Simulation summary

Compound	Space group	Case	Theory	Remark	Mean atomic volume [Å3/atom]	experimental value
BaAu2GaGe	I-4m2	-	r2SCAN	-	23.2	-
Ag3Y6Al2In	Immm	-	PBEsol	-	23.7	-
InAl3Sb2As2	Cm	+1.6% biaxial strain in the (010) plane	r²SCAN+D4	-	27.7	-
tetragonal CsRbCa₂Bi₂	P4mm	-	TPSS	-	45.1	-
Br	P21/c	-	PET-MAD-S 1.6+D3(BJ) (machine-learned potential)	doubtful: it relaxed to a cell whose proportions differ from the given one's by over 8%	32.1	Br (Cmce): volume 33.99 Å³/atom (250 K, diffraction)
B2NP	R3m	-0.75% biaxial strain in the (0001) plane	SevenNet-l3i5 (machine-learned potential)	-	8.2	-
hexagonal HfPdGe	P6̄m2	-	PET-OMat-S (machine-learned potential)	-	17.1	-
tetragonal BaCu₂As₂	P4/nmm	-	LDA	-	18.7	-
ZrRhSb	F-43m	-	vdW-DF3-opt1	-	20.6	-
monoclinic Sb₃AlNAs₃	Cm	-	MS-PBEl	-	25.0	-
tetragonal DyRuSi₃	I4mm	-	r2SCAN	-	16.9	-
monoclinic ZnMoS₄	P2/c	-	PET-MAD-S 1.6 (machine-learned potential)	-	21.2	-